Computed values

Task: estimate the HSE06 hybrid DFT result for TiSi2O6 [C2/c].
Answer: calculated energy gap 6.15 eV

In experiments on LiBO2 (P21/c), the optical gap is 7.56 eV (vacuum-UV transmission cutoff).
Q: What does HSE06 hybrid DFT give for LiBO2 [Pmc21, No. 26]?
A: The calculated energy gap is 8.44 eV.

Q: What does HSE06 with spin-orbit coupling give for 2H-LiTaSe2?
A: The calculated energy gap is 0.99 eV.

Task: estimate the HSE06 hybrid DFT result for Cs2HgO [R3m, No. 160].
Answer: calculated energy gap 0.58 eV

Q: What does DFT (PBEsol) give for IrPtP [F-43m, No. 216]?
A: The calculated energy gap is 0.00 eV.

Task: estimate the HSE06 hybrid DFT result for Rb2GeS3 [C2/m, No. 12].
Answer: calculated energy gap 3.39 eV

Task: estimate the r2SCAN meta-GGA result for LiHg2ScO4 [C2/m, No. 12].
Answer: calculated energy gap 2.51 eV

Q: What does HSE06 with spin-orbit coupling give for CdGe5Te6 [P3m1]?
A: The calculated energy gap is 0.90 eV.

Task: estimate the HSE06 hybrid DFT result for BaZnF4 [Cmc21, No. 36].
Answer: calculated energy gap 7.14 eV

Q: What does r2SCAN meta-GGA give for Na3VO4 [Pmn21, No. 31]?
A: The calculated energy gap is 4.47 eV.

Task: estimate the DD-RSH-CAM with spin-orbit coupling result for SrCaAs2 [P-62m].
Answer: calculated energy gap 0.76 eV

Q: What does HSE06 hybrid DFT give for MgSnGeTe3 [P3m1]?
A: The calculated energy gap is 0.30 eV.

Task: estimate the r²SCAN+rVV10 result for Sr2AuBi [I4/mmm].
Answer: calculated energy gap 0.00 eV

Task: estimate the HSE06 hybrid DFT result for K2PbI2F2 [I4/mmm, No. 139].
Answer: calculated energy gap 3.92 eV

In experiments on Mg3P2 (Ia-3), the band gap is 1.6 eV (approximate value).
Q: What does DD-r²SCANH give for Mg3P2 [P-3m1, No. 164]?
A: The calculated energy gap is 2.18 eV.

In experiments on ZrSeS (P-3m1), the band gap is 1.46 eV (single crystal, n-type, approximate).
Task: estimate the HSE06 hybrid DFT result for ZrSeS [P21/m, No. 11].
Answer: calculated energy gap 1.29 eV

Task: estimate the HSE06 hybrid DFT result for Y2HfO5 [Cmcm].
Answer: calculated energy gap 5.82 eV

Q: What does r²SCAN+rVV10 give for KY2CuS4 [Cmcm, No. 63]?
A: The calculated energy gap is 1.14 eV.

Task: estimate the DD-r²SCANH with spin-orbit coupling result for SrZn2O3 [Cmc21, No. 36].
Answer: calculated energy gap 4.44 eV

Measurements on BaTiO3 (tetragonal, P4mm) find a band gap of 3.2 eV.
Q: What does HSE06+D3 give for rhombohedral perovskite BaTiO3?
A: The calculated energy gap is 3.83 eV.

Q: What does HSE06 hybrid DFT give for Sr3TiNb2O10 [Cmcm]?
A: The calculated energy gap is 2.95 eV.

Task: estimate the r²SCAN+rVV10 result for Cs2Te2S [P21].
Answer: calculated energy gap 1.06 eV

Q: What does r2SCAN meta-GGA give for RuRhP2 [P21/m, No. 11]?
A: The calculated energy gap is 0.00 eV.

Q: What does G0W0 with spin-orbit coupling give for PbBi6O4(PO4)4 [P-1, No. 2]?
A: The calculated energy gap is 4.84 eV.